First-principles data

At the PBEsol level, the silver arsenide Ag3As (Pmm2, No. 25) (remark: doubtful) shows a mean Fermi velocity ⟨vF⟩ of 8.164 10⁵ m/s. At the r2SCAN+D4 level, In3GaSe4 (P3m1) (-0.75% uniaxial strain along [1-100]) shows a calculated minimum direct band gap of 0.787 eV. At the PBE level, HgAl5 (P2/m) shows a crystallographic density Dx of 5.165 g/cc, an average nearest-neighbour interatomic distance of 2.820 angstrom, an a-axis length of 5.068 angstrom, a lattice constant b of 2.966 angstrom, a lattice parameter c of 7.191 angstrom and a ∠(a, c) of the conventional cell of 93.79 degrees. At the MACE-MPA-0 (machine-learned potential) level, the yttrium tantalum copper silicide YTaCu2Si4 (P4mm, No. 99) ((110)-plane biaxial strain: +0.8%) shows a strain energy of 1.679 meV atom⁻¹ and an average in-plane stress (σxx + σyy)/2 (tensile > 0) of 2.088 GPa. According to PBEsol, intermetallic ScAu2 (I4/mmm, No. 139) (remark: without LO-TO splitting) has a highest-frequency Γ mode without LO–TO splitting of 219 cm-1. According to rev-vdW-DF2, PtGe3S2Se2 (Imm2, No. 44) has an electronic density of states near the Fermi level (within about 0.2 eV) of 0.283 states/eV per atom. At the PBE level, the barium tin lead oxide Ba2SnPbO6 (Fm-3m, No. 225) shows a cell volume per atom of 15 Å3/atom. At the r2SCAN level, B4N3P (Cm, No. 8) (+2.4% shear deformation between [010] and [100]) shows a hole eff. mass (directional harmonic avg.) of 0.343 m_e, a strain energy of 3.153 meV atom⁻¹ and a σ_shear of 5.723 GPa. According to PBEsol, In3P2Sb (P3m1, No. 156) (remark: without LO-TO splitting) has a highest-frequency Γ mode without LO–TO splitting of 309 cm-1. In the lab, In3P2Sb (alloy, F-43m) shows a highest zone-centre phonon of 295 cm⁻¹ (film, room-temperature Raman scattering). At the r2SCAN level, the niobium ruthenium iridium oxide NbRu2IrO8 (Imm2, No. 44) (at 2.5 GPa) shows a first-shell Ir bond distance (max.) of 1.992 angstrom and a relative volume change of -0.910 %. According to r2SCAN, the tin silicide SnSi2 (Imm2, No. 44) (+3.38% shear deformation between [010] and [001]) has a hole eff. mass (directional harmonic avg.) of 0.151 m_e, a strain energy of 5.273 meV atom⁻¹ and a σ_shear of 2.026 GPa. According to LDA, intermetallic NiCu3 (Cmmm, No. 65) (under biaxial strain of +2.4% in the (100) plane, other dimensions fixed) has a calculated band gap of 0.0 eV. Measurements on unstrained Cu0.75Ni0.25 (alloy, Fm-3m) find a band gap of 0 eV (metallic, no gap). At the LAK level, GeSi5C6 (P3m1, No. 156) ((0001)-plane biaxial strain: -1.5%) shows a calculated minimum direct band gap of 3.976 eV. According to SCAN, the titanium bismuth iron oxide TiBiFe2O6 (R3, No. 146) (remark: not the ground state) has a total magnetic moment per atom of 0.9 μB per atom. At the MACE-MPA-0 (machine-learned potential) level, the yttrium scandium gallium nitride YSc3Ga3N7 (I4mm, No. 107) shows a frequency of the lowest Γ-point optical mode (negative values denote imaginary frequencies) of -291.5 cm-1. According to SevenNet-0 (machine-learned potential), the manganese palladium arsenide MnPdAs (P-62m, No. 189) has a cell volume per atom of 16 Å3/atom.